DFT results

TaWSe3Te [P3m1, trigonal], Bi_Ta center (next to 3 Se and 3 Te), 1/8 substitution by HSE06 (remark: doubtful: the cells may differ in a second way, such as a distortion that only some of them made, so their differences needn't come from the stated change) -> density of states within about 0.4 eV of the Fermi level 0.243 states/eV per atom
Y2BiO2 [I4/mmm, tetragonal] by r2SCAN+SOC -> density of states within about 0.4 eV of the Fermi level 0.133 states/eV per atom
(10-11)-oriented Mg2Ga surface [P6_3/mmc, hexagonal], 10.6 Å slab by HSE06 -> work function 3.86 eV
Ca2PtAu [Amm2, orthorhombic], La_Ca center (next to 4 Au and 3 Pt), 1/12 substitution by r2SCAN-L -> density of states within about 0.4 eV of the Fermi level 0.412 states/eV per atom
(100)-oriented NbGeAs surface [P4/nmm, tetragonal], 7.1 Å slab by HSE06 -> density of states within about 0.2 eV of the Fermi level 0.401 states/eV per atom
CaLaPd5As2 [P4/mmm], neutral Ca vacancy, 36-atom cell, from the pure elements by r²SCAN -> formation energy 3.50 eV
SrTeV2O8 [C2/m] by PBEsol -> volume 15.6 Å³/atom [experimental value: SrTeV2O8 (P-1): volume 14.86 Å³/atom (293 K, diffraction)]
Zr3VN [C2/m, monoclinic] by PBEsol -> volume 17.2 Å³/atom